According to MACE-MPA-0 (machine-learned potential), Cu2Mg2SiGeO8 (Imm2) has a mean atomic volume of 10.3 Å^3/atom. At the DFT-PBE level, VInLi4O6 (Cm) (ε_biax = +1% in the (001) plane) shows a mean atomic volume of 12.2 Å^3/atom. According to DFT-PBE, Sn3Cu2Au (Cm) ((001) plane strained biaxially by +1.5%, remaining dimensions unchanged) has a N(E) within ~0.4 eV of EF of 0.391 states/eV per atom, an energy difference ΔE with respect to the unstrained lattice of 4.708 meV atom⁻¹ and a mean in-plane stress σ∥ (positive = tensile) of 2.317 GPa. At the DFT-PBE level, Heusler Co2FeIn (Fm-3m) shows a mean atomic volume of 13.3 Å^3/atom. Experimentally, it has a volume of 11.67 Å³/atom (diffraction). According to DFT (r2SCAN), VGeSi (Fdd2) (uniaxially strained by +1.5% along [100]) has a largest Ge–ligand distance in the first coordination shell of 2.792 Å and an average lateral strain of -0.269 %. According to DFT-PBE, AgSb3 (Pm-3m) has a N(E) within ~0.2 eV of EF of 0.619 states/eV per atom, an elastic stiffness constant C11 of 47.99 GPa, an elastic stiffness constant C12 of 64.50 GPa and an elastic stiffness constant C44 of -1.77 GPa. At the DFT (r2SCAN) level, Mg2CdIn2SiO8 (Cm) (+1.6% biaxial strain in the (001) plane, other dimensions held) shows an energy difference ΔE with respect to the unstrained lattice of 6.280 meV atom⁻¹ and a mean in-plane stress σ∥ (positive = tensile) of 5.409 GPa. According to EAM (force field), AuCo4Al5 (Cm) (remark: doubtful: it relaxed to a cell whose proportions differ from the given one's by over 8%) has a mean atomic volume of 15.4 Å^3/atom. According to DFT-PBE, Ga2InScO6 (R3) (ε_biax = +1.6% in the (0001) plane) has an energy difference ΔE with respect to the unstrained lattice of 6.002 meV atom⁻¹ and a mean in-plane stress σ∥ (positive = tensile) of 5.460 GPa. At the DFT (r2SCAN) level, a two-dimensional (2D) nanosheet of AsSbSeTe2 (constrained to the ScSbSeTe2 lattice) (remark: doubtful) shows an electron affinity (EA) of 5.14 eV. At the DFT (r2SCAN) level, Cu15Al4 (P4/mmm) (-3% biaxial strain in the (001) plane, other dimensions held) shows an average nearest-neighbor distance ⟨dNN⟩ of 2.453 Å, a minimum first-shell distance around Cu of 2.364 Å and a largest Cu–ligand distance in the first coordination shell of 2.546 Å. According to WC, TiRuSi (Pnma) has a N(E) within ~0.4 eV of EF of 0.596 states/eV per atom. According to DFT-PBEsol, Zn8S7Se (P3m1) has a unit-cell parameter a of 3.812 Å, a cell parameter along the c axis of 24.94 Å, a density of 4.372 g/cm^3, an average nearest-neighbor distance ⟨dNN⟩ of 2.326 Å, a minimum first-shell distance around Se of 2.392 Å and a largest Se–ligand distance in the first coordination shell of 2.437 Å. According to PET-OMat-S (machine-learned potential), SnSi3CGe3 (Amm2) (uniaxially strained by +1% along [010]) has a mean atomic volume of 19.3 Å^3/atom. At the DFT-PBEsol level, Y2ScAlN4 (R3m) (R3m order with 20% unlike pairs) shows a mean atomic volume of 12.0 Å^3/atom. At the DFT (LDA) level, ZnO (zinc monoxide) (P4/mmm) (ε_biax = -1.2% in the (001) plane) shows a mean atomic volume of 12.8 Å^3/atom. In the lab, unstrained ZnO (P63mc) shows a volume of 11.80 Å³/atom (diffraction). According to DFT-PBEsol, Y6ScInN8 (C2/m) has a directional harmonic mean hole mass ⟨1/mh*⟩⁻¹ of 0.528 m_e. At the DFT-PBEsol level, Au2Li (P-3m1) shows a unit-cell parameter a of 2.824 Å, a cell parameter along the c axis of 6.838 Å, a density of 14.10 g/cm^3, an average nearest-neighbor distance ⟨dNN⟩ of 2.685 Å, a minimum first-shell distance around Li of 2.685 Å and a largest Li–ligand distance in the first coordination shell of 2.824 Å. At the PET-OMat-S (machine-learned potential) level, SnGe3 (P3m1) shows a ΔHf of 0.05 eV atom⁻¹. At the DFT-PBEsol level, AlGaNP (Pm) (applied [010]–[100] shear of +4.5%) shows an average nearest-neighbor distance ⟨dNN⟩ of 2.037 Å, a minimum first-shell distance around N of 1.884 Å and a largest N–ligand distance in the first coordination shell of 2.166 Å. At the GW (G0W0 from PBE) level, AlGa3N4 (P3m1) (ε_biax = +2% in the (0001) plane) shows a computed bandgap of 3.33 eV. Experiment gives Al0.25Ga0.75N (alloy, amorphous) an optical gap of 4.1 eV (film, from transmission cutoff near 300 nm, UV-visible transmission). At the rigid-ion Morse (force field) level, Zn5MgO6 (P3m1) (ε_biax = -1% in the (0001) plane) shows a mean atomic volume of 11.6 Å^3/atom. According to DFT-PBEsol, NiCoGeSi (P21) (ε_biax = -3% in the (010) plane) has an εzz (z normal to the (010) plane) of 3.663 %. At the SevenNet-0 (machine-learned potential) level, C15 MgZn2 (Fd-3m) shows an aggregate compressional wave velocity VP of 3.698 km s⁻¹, a speed of sound (shear waves, polycrystal) of 1.442 km s⁻¹ and a Debye temperature from elastic constants of 189.7 K.